Simulation summary

cubic AlLaO₃ (Pm3̄m) (+3% uniaxial strain along [110], other dimensions held) was studied in DFT (PBE), where its hole eff. mass (directional harmonic avg.) equals 0.936 m0, its energy difference ΔE with respect to the unstrained lattice equals 10.72 meV atom⁻¹ and its σ_uniaxial (tensile > 0) equals 10.21 GPa.

Within DFT (r2SCAN), tetragonal barium lead niobium oxide BaPbNb₂O₆ (P4/mmm) (P4/mmm order with 67% unlike pairs) is found to have an average DOS within approximately ±0.4 eV of the Fermi level of 0.287 states/eV per atom and a configurational energy (Fm3̄m ordering taken as zero) of 2.254 meV atom⁻¹.

Within SevenNet-0 (machine-learned potential), trigonal magnesium cobalt oxide MgCoO₂ (P3m1) is found to have an average volume per atom of 12.3 A^3/atom.

orthorhombic GeO₄Si (Fmmm) was studied in HSE06@PBE, where its computed lowest direct bandgap equals 6.099 eV.

rhombohedral Cr2Se3 (R-3) (-1.2% biaxial strain in the (0001) plane) was studied in DFT (PBE), where its computed bandgap energy equals 0.00 eV.

rhombohedral copper gallium telluride CuGaTe₂ (R3̄m) was studied in DFT (PBE), where its average volume per atom equals 23.0 A^3/atom.

Rb2AuCuO2 (C2/m) was studied in PBE+U+D4, where its bulk modulus K equals 21 GPa.

Within MACE-MPA-0 (machine-learned potential), fluorite-type PtSn₂ (Fm3̄m) is found to have an average volume per atom of 23.5 A^3/atom. As measured, it has a volume of 22.19 Å³/atom (diffraction).

monoclinic platinum nickel silicide Pt₃NiSi₄ (Pm) (+1% biaxial strain in the (001) plane) was studied in DFT (PBEsol), where its average volume per atom equals 14.3 A^3/atom.

An ultrathin sheet of Ga₂SbScSe₂Te₄ was studied in DFT (PBE) (remark: doubtful), where its work function φ equals 5.07 eV.

monoclinic tungsten molybdenum telluride WMoTe₄ (Pm) was studied in MS2, where its computed bandgap energy equals 0.00 eV.

tetragonal intermetallic Mn₂GaAlSn₂ (P4mm) (spins alternating (100) planes) was studied in DFT (PBE), where its ρ_calc equals 6.689 g cm⁻³ and its avg. NN distance r_NN equals 2.687 angstrom.